Simulation summary

At the DFT-PBEsol level, cubic ordered Zn₀.₅Cd₀.₅Ni₂O₄ [F-43m, no. 216] shows an average volume per atom of 10.3 Å³/atom. According to PET-OMAD-S (machine-learned potential), monoclinic WZr₂SnS₈ [C2/m, no. 12] has an average volume per atom of 22.1 Å³/atom. At the PET-OMat-S (machine-learned potential) level, monoclinic Au₂P₃ [C2/m, no. 12] shows an average volume per atom of 19.4 Å³/atom. In the lab, Au2P3 (C2/m) shows a volume of 18.77 Å³/atom (diffraction). According to PET-OMAD-S (machine-learned potential), ScIn3N4 [Pm-3m] has an average volume per atom of 12.3 Å³/atom. At the DFT-PBEsol level, hexagonal CuTlO₂ [P6₃/mmc, no. 194] shows an average volume per atom of 15.5 Å³/atom. According to MACE-MPA-0 (machine-learned potential), orthorhombic Sb₂RuFeO₆ [Pmm2, no. 25] has an average volume per atom of 13.9 Å³/atom. At the PET-OMat-S (machine-learned potential) level, FeCoNi [Imm2] (+1.5% uniaxial strain along [010]) shows an average volume per atom of 10.5 Å³/atom. At the PBEsol+D3(BJ) level, B2 MgAg [Pm-3m] (at 6 GPa) shows an average volume per atom of 15.7 Å³/atom. Experiment gives MgAg (Pm-3m) at ambient pressure a volume of 18.00 Å³/atom (diffraction).